formula, space group, case, functional, remark, result, measured
Cu2Sb-type manganese aluminum germanide, -, uniaxial strain ∥ [001]: +2%, r²SCAN-L, -, net spin moment 0.73 μB/atom, "MnAlGe (P4/nmm): net moment 0.567 μB/atom (extrapolated to 0 K, by magnetisation measurements, on a single crystal)"
Ba6AlGaO10, I-42m, -, r²SCAN, -, "DOS within ~0.4 eV of EF 0.893 states/eV per atom; maximum phonon frequency at Γ (simulation cell) 737.5 cm^-1; E_mix (ref. Ba3AlO5 and Ba3GaO5, both I4/mcm) 0.433 meV per atom", -
Cs3SO4F, P-43m, -, mBJ, doubtful, hole effective mass (harmonic mean over directions) 4.264 m_0, -
Cs3RbLi2P2, Pm, -, HSEsol, -, calculated E_gap 1.52 eV, -
ordered Ga0.8Al0.2As, "R3m, no. 160", -, rMS-RPBEl, -, hole effective mass (harmonic mean over directions) 0.125 m_0, -
ordered Mg0.25Cd0.25Zn0.5Te, "P3m1, no. 156", -, r²SCAN, -, cell volume per atom 31.5 A^3/atom, -
molybdenum monophosphide, "Cmcm, no. 63", constrained to the CrP lattice, rev-vdW-DF2, -, DOS within ~0.2 eV of EF 0.468 states/eV per atom; Fermi-surface average of vF 5.940 10⁵ m/s, -
MnCo2Pd, "P4mm, no. 99", -, AM05, -, net spin moment 1.82 μB/atom, -
InBP2, R3m, -1.2% uniaxial strain along [1-100], PET-OMAD-S (machine-learned potential), -, cell volume per atom 17.6 A^3/atom, -
LaYGaZn, F-43m, -, HSE12, -, softest optical mode frequency at q = 0 (negative if unstable) 116.8 cm^-1, -
CoPtCu, "P4/nmm, no. 129", -, HSE, -, formation energy -0.21 eV/atom, -
VRu5, "Cmmm, no. 65", -, HSE, -, DOS within ~0.2 eV of EF 0.777 states/eV per atom, -
AgAuSe, "P21/m, no. 11", -, HSE, -, a-axis lattice constant 4.718 Å; b-axis length 6.008 Å; unit-cell parameter c 5.889 Å; mass per unit volume 7.859 g cm⁻³; average nearest-neighbor distance 2.509 Å; mean interatomic distance between selenium and its 4 nearest neighbouring atoms 2.528 Å, -
CdB2GeO6, "R-3, no. 148", -, HSE, doubtful: it includes the strain energy of another functional's geometry, formation energy -2.06 eV/atom, -
Hg3ZnTe4, Amm2, at 2 GPa, GGA-PBEsol, without LO-TO splitting, highest optical phonon frequency at Γ 177 cm^-1, -
TiCrRu5Ir, "Amm2, no. 38", 16 GPa, r²SCAN, -, DOS within ~0.2 eV of EF 0.929 states/eV per atom, -